Computed values

B3LYP gives ordered WSe<sub>1.25</sub>Te<sub>0.75</sub> (P3m1) a theoretical largest gap near E<sub>F</sub> of 0.797 eV and a theoretical energy of the lowest unoccupied state relative to the highest occupied state of 0.797 eV. HSE06 gives a neutral iodine-site vacancy (V<sub>I</sub>) (site 4 of 6) in ordered In<sub>0.5</sub>Al<sub>0.5</sub>I<sub>2</sub> (P2<sub>1</sub>/m) (24-atom cell) a theoretical largest gap near E<sub>F</sub> of 1.705 eV, a theoretical energy of the lowest unoccupied state relative to the highest occupied state of 1.705 eV, a cell spin magnetic moment of 1 Bohr magnetons and a maximum spin magnetic moment on a single atom of 0.299 Bohr magnetons. Measurements on undoped Pb2MoO5 (C2/m) find a band gap of 4.25 eV (single crystal, optical absorption edge). HSE06 predicts that tungsten on the molybdenum site (W<sub>Mo</sub>) in lanarkite-type Pb<sub>2</sub>MoO<sub>5</sub> (25% W) has a theoretical largest gap near E<sub>F</sub> of 4.099 eV and a theoretical energy of the lowest unoccupied state relative to the highest occupied state of 4.099 eV. r²SCAN predicts that silicon on the phosphorus site (Si<sub>P</sub>) in O7 P2 Zr1 (Pnnm) (1 in 8) has a theoretical largest gap near E<sub>F</sub> of 4.797 eV and a theoretical energy of the lowest unoccupied state relative to the highest occupied state of 0.181 eV. HSE06 predicts that antimony on the silicon site (Sb<sub>Si</sub>) in Cs2 F6 Si1 (Fm-3m) (1 in 4) has a theoretical largest gap near E<sub>F</sub> of 4.461 eV, a theoretical energy of the lowest unoccupied state relative to the highest occupied state of 1.668 eV, a cell spin magnetic moment of 1 Bohr magnetons and a maximum spin magnetic moment on a single atom of 0.170 Bohr magnetons. Experimentally, undoped Al2SiO5 (kyanite, P-1) has a band gap of 9.4 eV (300 K, normal-incidence specular reflectance). HSE06 predicts that ruthenium on the aluminum site (Ru<sub>Al</sub>) (site 1 of 4) in kyanite (Al<sub>2</sub>SiO<sub>5</sub>) (1 in 8) has a theoretical largest gap near E<sub>F</sub> of 2.558 eV, a theoretical energy of the lowest unoccupied state relative to the highest occupied state of 2.558 eV, a cell spin magnetic moment of 1 Bohr magnetons and a maximum spin magnetic moment on a single atom of 0.713 Bohr magnetons. In the lab, undoped Sr2SnO4 (Cmce) shows an optical gap of 4.6 eV (roughly, at an unstated temperature, by optical absorption). mBEEF gives P substituting for O (site 2 of 3) in Sr2SnO4 (P42/ncm) (1 in 16) a theoretical largest gap near E<sub>F</sub> of 1.331 eV and a theoretical energy of the lowest unoccupied state relative to the highest occupied state of 0.067 eV. DD-RSH-CAM gives tetragonal KNbO<sub>3</sub> a theoretical largest gap near E<sub>F</sub> of 3.826 eV and a theoretical energy of the lowest unoccupied state relative to the highest occupied state of 3.826 eV. HISS predicts that CoB2O4 (C2/c) (remark: not the ground state; doubtful) has a theoretical largest gap near E<sub>F</sub> of 4.797 eV. TM gives Au1 Bi2 K2 Rb3 (R-3m) a theoretical largest gap near E<sub>F</sub> of 0.333 eV and a theoretical energy of the lowest unoccupied state relative to the highest occupied state of 0.333 eV. HSE06 predicts that Cu1 P3 Si2 (Cm) has a theoretical largest gap near E<sub>F</sub> of 0.296 eV and a theoretical energy of the lowest unoccupied state relative to the highest occupied state of 0.296 eV. When CdGeP2 (I-42d) is measured, the band gap is 1.72 eV (chalcopyrite, 298 K, direct). PBEsol predicts that CdGeP<sub>2</sub> chalcopyrite has a theoretical largest gap near E<sub>F</sub> of 0.813 eV and a theoretical energy of the lowest unoccupied state relative to the highest occupied state of 0.813 eV. N12 gives arsenic on the tellurium site (As<sub>Te</sub>) (next to 6 Li and 3 Na) in Li1 Na1 Te1 (P-62m) (1 in 9) a theoretical largest gap near E<sub>F</sub> of 1.903 eV and a theoretical energy of the lowest unoccupied state relative to the highest occupied state of 0.000 eV. Experimentally, undoped PbO (tetragonal, P4/nmm) has a band gap of 1.9 eV (indirect). HSE06 gives Mn substituting for Pb in α-PbO (P4/nmm) (1 in 16) (remark: doubtful: the run may have ended in a false, metastable or unconverged electronic or spin state) a theoretical largest gap near E<sub>F</sub> of 1.597 eV, a theoretical energy of the lowest unoccupied state relative to the highest occupied state of 0.459 eV, a cell spin magnetic moment of 3 Bohr magnetons and a maximum spin magnetic moment on a single atom of 3.157 Bohr magnetons. When undoped Bi2Te2S (R-3m) is measured, the band gap is 0.22 eV (polycrystal, from the Seebeck coefficient against temperature). LDA predicts that arsenic on the bismuth site (As<sub>Bi</sub>) in tetradymite (Bi<sub>2</sub>Te<sub>2</sub>S) (1 in 14) has a theoretical largest gap near E<sub>F</sub> of 0.303 eV and a theoretical energy of the lowest unoccupied state relative to the highest occupied state of 0.303 eV. DD-RSH-CAM predicts that phosphorus on the tellurium site (P<sub>Te</sub>) in Mo3 Se6 Te2 W1 (P-6m2) (1 in 6) (remark: doubtful) has a theoretical largest gap near E<sub>F</sub> of 0.524 eV, a cell spin magnetic moment of 0.500 Bohr magnetons and a maximum spin magnetic moment on a single atom of 0.084 Bohr magnetons.